First-principles data

La2NBr2F in Ibam / optB86b-vdW / formation energy per atom: -2.6 eV atom⁻¹
YAl<sub>3</sub>Ge<sub>3</sub> in P6<sub>3</sub>/mmc / DFT-r2SCAN / formation energy per atom: -0.3 eV atom⁻¹
BaCuN in C2/c / r2SCAN, at 300 K with vibrations / r2SCAN volume at 300 K including vibrational effects: 20.92 Å³/atom; vs observed: volume = 20.67 Å³/atom (diffraction)
YAuGa in Pnma / DFT-r2SCAN / bulk modulus K: 101 GPa
Ti<sub>4</sub>BN<sub>2</sub> in Cmcm / DFT-r2SCAN / λ × mean-squared phonon energy from r2SCAN (SOC correction included, if any): 605 meV² / logarithmic average phonon frequency ω<sub>log</sub> in r2SCAN, including any spin-orbit correction: 35.3 meV / depairing current density J<sub>d</sub> of the defect-free crystal: 0.00 MA/cm²
LuAlO3 in Pnma / r2SCAN, without spin-orbit coupling, over all directions / average electron effective mass: 0.77 m_e
cubic strontium titanium trioxide in Pm-3m / Meep, on r2SCAN+U with the gap of HSE06 / extinction ratio of the wire grid at 248 nm: 21.7 dB / WGP transmittance at 248 nm: 49 %
Sc4Se3S in Cmmm / anisotropic Eliashberg theory in PBEsol / critical temperature within the anisotropic Migdal–Eliashberg formalism: 1.0 K
KLa2NbO6 in P21/c / DFT-HSE06 / optical dielectric constant: 3.85 / frequency of the softest optical mode at the Brillouin-zone center: 23 cm-1 / highest Γ-point phonon frequency including LO–TO splitting: 737 cm-1
Ni3Pt2B2 in C2/m / DFT-r2SCAN / formation energy per atom: -0.2 eV atom⁻¹
CaIrSi<sub>3</sub> in I4mm / DFT-r2SCAN / volume: 17 Å³/atom
chalcopyrite lithium gallium ditelluride, temperature: 300, grain: 20, mass of: Li, mass: 65.0 / Boltzmann equation in r2SCAN, with Li's mass set to 65 / directionally averaged κ<sub>L</sub> at 300 K from the r2SCAN phonon BTE with one element's mass altered: 3.59 W/m·K / largest principal value of the r2SCAN BTE lattice thermal conductivity tensor at 300 K with the mass of one element artificially altered: 4.21 W/m·K / lattice thermal conductivity along the least conductive direction at 300 K (BTE, r2SCAN, one element's atomic mass modified): 3.27 W/m·K / lattice thermal conductivity anisotropy κ<sub>max</sub>/κ<sub>min</sub> at 300 K with one element's mass changed (BTE, r2SCAN): 1.29 / isotopically pure average lattice thermal conductivity at 300 K (r2SCAN, BTE, one element's mass changed): 3.66 W/m·K / mean relative phonon linewidth at 300 K (BTE, r2SCAN, one element's mass changed): 1.35 %